Calculated properties

Within DFT-r2SCAN, Pb on a lattice site in 3C-silver (1 in 27) (remark: doubtful) is found to have a near-Fermi-level density of states (DOS, window half-width ≈ 0.4 eV) of 0.268 states/eV per atom.
As measured, CdS (F-43m) has a band gap of 2.42 eV (sphalerite, 298 K). Within PBEsol+D3, zinc-blende CdS (space group F-43m) is found to have a calculated E_gap of 1.3 eV.
The (101) surface of Ta5Nb4Pd (space group P4/mmm) (12.8 Å film) was studied in optPBE-vdW (remark: doubtful: it includes the strain energy of another functional's geometry), where its specific surface energy equals 2.6 J m-2.
Within r2SCAN+rVV10, La2Cu3Si (space group P63/mmc, hexagonal) is found to have a volume per atom of 18 Å^3/atom.
the SrRuPF (100) surface (space group P4/nmm, tetragonal) (10.0 Å film) was studied in r2SCAN+SOC, where its calculated E_gap equals 0.0 eV.
The (001) surface of Ta6Mo (space group I4/mmm) (11.5 Å film) was studied in DFT-r2SCAN, where its work function Φ equals 3.8 eV.
Within DFT-PBEsol, Sr4SiGeF16 (space group C2/m, monoclinic) is found to have an energy of mixing ΔE_mix (reference states: Sr2SiF8 and Sr2GeF8, both in space group C2/m) of 1.286 meV atom⁻¹.
Within HSE12, a neutral Hf monovacancy (site 3 of 3) in Hf3VS8 (space group P2/m, monoclinic) (24-atom cell) is found to have a total magnetization of the cell of 1.985 μB and a maximum site-projected spin moment of 1.315 μB.
Cd8SeS3Te4 (space group Pm, monoclinic) was studied in DFT (LDA) (remark: doubtful: it includes the strain energy of another functional's geometry), where its energy of mixing ΔE_mix (reference states: Cd2SeTe and Cd2STe, both in space group R3m) equals 0.646 meV atom⁻¹.
A neutral N monovacancy (next to 1 Al, 4 Sc and 1 Y) in YSc2AlN4 (space group Cmmm, orthorhombic) (32-atom cell) was studied in r2SCAN+rVV10, where its calculated largest gap near E_F equals 0.392 eV and its calculated HOMO-LUMO gap equals 0.000 eV.
Within AM05, Mn2Fe3Pd3Ni2 (space group P4mm) (remark: not the ground state) is found to have a near-Fermi-level density of states (DOS, window half-width ≈ 0.4 eV) of 0.920 states/eV per atom, a spin polarization near the Fermi level of -48.74 % and a maximum site-projected spin moment of 3.607 μB.
A neutral Nb-on-W antisite (site 2 of 3) in NbW7 (space group R-3m) (32-atom cell) was studied in SG4, where its near-Fermi-level density of states (DOS, window half-width ≈ 0.4 eV) equals 0.412 states/eV per atom.
The (100) surface of AuSn5Sb4 (space group I4/mmm) (8.5 Å film) was studied in r2SCAN+SOC, where its work function Φ equals 4.8 eV.
In experiments on YVO3 (Pnma), the optical gap is 1.6 eV (at a low temperature, by spectroscopic ellipsometry, on a single crystal). Within DFT-PBEsol, the perovskite YVO3 (001) surface (space group Pnma, orthorhombic) (7.8 Å film) is found to have a calculated E_gap of 0.0 eV.
Within DFT-PBEsol, Mn4Fe2GeSi (space group P-4m2, tetragonal) (remark: doubtful) is found to have a near-Fermi-level density of states (DOS, window half-width ≈ 0.4 eV) of 0.646 states/eV per atom, a spin polarization near the Fermi level of 60.60 % and a maximum site-projected spin moment of 2.359 μB.
Within r2SCAN+SOC, a neutral Mo monovacancy in Ta2W3MoN6 (space group P3m1, trigonal) (48-atom cell) is found to have a near-Fermi-level density of states (DOS, window half-width ≈ 0.4 eV) of 0.452 states/eV per atom.